Calculated properties

crystal & space group & case & theory & volume [Å³ per atom] & measured \\
\hline
MnZn$_{5}$ intermetallic & P-62m & - & r²SCAN & 14 & - \\
Sr3Ga4O9 & P-1 & - & r²SCAN & 15 & - \\
O$_{5}$Pb$_{2}$Te & C2/c & - & HSE & 15 & volume 14.66 Å³/atom (diffraction) \\
Ti$_{2}$VIn intermetallic & P4/mmm & - & r²SCAN & 17 & - \\
ZrGeTe & P4/nmm & - & DFT-LDA & 21 & volume 21.42 Å³/atom (diffraction) \\
Br$_{2}$GdI & C2/m & - & rev-vdW-DF2 & 38 & - \\
ordered Nb$_{3}$In$_{0.5}$Al$_{0.5}$ & Pm-3 & - & r²SCAN & 18 & - \\
La$_{8}$P$_{4}$S$_{3}$ & C2/m & - & r²SCAN+rVV10 & 28 & - \\
platinum scandium hafnium nitride PtSc$_{7}$Hf$_{16}$N$_{16}$ & Fmmm & no spin & r²SCAN & 14 & - \\
ErGeNiSi$_{2}$ & Cmmm & - & r²SCAN & 16 & - \\
calcium lutetium niobium carbide CaLu$_{7}$Nb$_{8}$C$_{16}$ & P-1 & - & r²SCAN & 13 & - \\
molybdenum oxide Mo$_{9}$O$_{26}$ & P2/c & - & r²SCAN & 14 & volume 13.86 Å³/atom (diffraction) \\
YZr$_{2}$Sn intermetallic & Cmcm & - & r²SCAN & 24 & - \\
calcium oxide CaO$_{2}$ & C2/c & - & r²SCAN0 & 12 & - \\
MgNi$_{3}$ intermetallic & Pm-3m & - & r²SCAN+rVV10 & 12 & - \\
B$_{26}$N$_{27}$W & Cm & - & r²SCAN+rVV10 & 9 & - \\
copper magnesium gallium telluride CuMg$_{2}$GaTe$_{4}$ & I-42m & - & HSE06+D3 & 29 & - \\
As$_{2}$O$_{11}$Ti$_{4}$ & C2/c & - & r²SCAN & 12 & - \\
V5AlC2 & Immm & - & r²SCAN & 11 & - \\
CoNi2Bi2S2 & C2/m & - & r²SCAN & 18 & - \\
beta-AlCaF$_{5}$ & - & - & r²SCAN & 13 & AlCaF5 (C2/c): volume 13.09 Å³/atom (diffraction) \\
Ca4TeS3 & Pm-3m & - & r²SCAN & 26 & - \\
La2SF4 & R-3m & - & HSE & 16 & - \\
Na4HfSe4 & P42/nmc & - & r²SCAN+rVV10 & 27 & - \\